DFT results

* Ti2HfVGe4Si4 (C222): WC (remark: doubtful: it includes the strain energy of another functional's geometry) energy of mixing ΔE_mix (reference states: TiVGe2Si2 and TiHfGe2Si2, both in space group F222) -3.348 meV atom⁻¹
* Ga2AlPAs2 (Cm), (010) surface, 7.9 Å film: SCAN calculated minimum direct band gap 1.611 eV
* ZnGePAs (R3m), aluminum-for-zinc substitution (Al_Zn), with 14.3% aluminum: PBE N(E) within ~0.4 eV of EF 0.237 states/eV per atom
* Ge2SSe (P21/m), sheet, 1 layer: PW91 valence band maximum below the vacuum level 4.66 eV; vs measured: Ge2SSe (alloy, Pnma): ionisation energy = 5.6 eV (XPS)
* HfNbW2C3 (R3m): PBE N(E) within ~0.4 eV of EF 0.287 states/eV per atom
* PtPdSe2S2 (P2_1/c), (001) facet, 5.6 Å thick film: TPSS electron affinity 4.23 eV
* GaSb (I-4m2), (100) facet, 10.9 Å thick film: PBEsol average nearest-neighbor distance ⟨dNN⟩ 2.856 Å, film thickness t from the outermost nuclear positions 9.009 Å, shortest interatomic distance d_min 2.852 Å
* natisite-type Li2TiSiO5: PBE+U V/N 10.5 Å³/atom
* SnPbGe2Si16 (Pm): PBEsol calculated band-gap energy 0.00 eV
* TiNiGeSi (Pmn2_1), (100) facet, 7.7 Å thick film: r2SCAN N(E) within ~0.2 eV of EF 0.473 states/eV per atom
* ordered Mg0.5Zn0.5Te (R3m), neutral vacant zinc site (Va_Zn) (site 1 of 2), supercell of 32 atoms: PBE+D3(BJ) (remark: doubtful: the moment doesn't fit the electron count, so bands are partly filled on this k-mesh) total spin moment per cell 1.468 μ_B, largest local spin magnetic moment μ_spin 0.195 μ_B
* ordered AlP0.5As0.5 (P-4m2), neutral aluminum antisite on the phosphorus site (Al_P), 32 atoms per supercell, pure elements as reference: PBE ΔEf 3.98 eV
* ordered BiSbSe1.5Te1.5 (Pm): PBE+D4 V/N 30.3 Å³/atom
* monoclinic KO3Cl (P21/m), (010) surface, 8.4 Å film: PBE0@PBE electron affinity 0.64 eV
* Al, (110) surface slab, t ≈ 7 Å, outermost Al atoms replaced with Ag: PBEsol electron work function 4.49 eV
* SnSb2Te4 (R-3m), two-dimensional structure, layer count 1: LDA (remark: doubtful: it includes the strain energy of another functional's geometry) enthalpy of formation -0.11 eV per atom